DFT results

crystal	space group	system	method	remark	result	measured
LiNiSi2	Cmcm	-	WC	-	density of states N(E) averaged over approximately EF ± 0.2 eV 0.397 states/eV per atom	-
ordered AlP0.25As0.25Sb0.5	Pm	-	PET-OMat-S (machine-learned potential)	-	lowest zone-center optical phonon frequency (negative if imaginary) 61.00 cm^-1	-
Zr4CN3	Pm-3m	-	PET-OMat-S (machine-learned potential)	-	formation energy from the elements -1.6 eV atom⁻¹	-
Ni5Ge3	C2/c	at 20 GPa	r2SCAN meta-GGA	-	density of states N(E) averaged over approximately EF ± 0.4 eV 0.461 states/eV per atom	-
PtSSe	-	two-dimensional (2D) nanosheet, +1% biaxial strain in its plane	DFT (PBEsol)	-	computed band gap 1.3 eV	-
TaWSSe3	P3m1	-0.75% biaxial strain in the (0001) plane	revPBE	-	density of states N(E) averaged over approximately EF ± 0.2 eV 0.442 states/eV per atom	-
monoclinic Li2ZrO3	C2/c	+1% biaxial strain in the (001) plane	RPBE	-	computed band gap 3.9 eV	unstrained Li2ZrO3 (C2/c): smallest direct gap 5.5 eV (powder, UV-vis diffuse reflectance)
3C-SiC	F-43m	+1% biaxial strain in the (111) plane	PET-OMat-S (machine-learned potential)	without LO-TO splitting	highest optical phonon frequency at Γ 772 cm^-1	unstrained SiC (3C (zinc blende), F-43m): highest zone-centre phonon 797.5 cm⁻¹ (292 K, FTIR reflectance)
rock-salt ZrN	Fm-3m	-	rSCAN	-	density of states N(E) averaged over approximately EF ± 0.2 eV 0.320 states/eV per atom; mean Fermi speed 10.57 10⁵ m/s	-
RhCu2Al6	C2/m	at 10 GPa	r2SCAN meta-GGA	doubtful	density of states N(E) averaged over approximately EF ± 0.2 eV 0.253 states/eV per atom	-
TiGeSi	F222	-1.5% uniaxial strain along [001]	DFT (PBE)	-	atomic volume 15 Å3/atom	-
SnWSe5	I4mm	-	DFT (PBE)	-	formation energy from the elements 0.1 eV atom⁻¹	-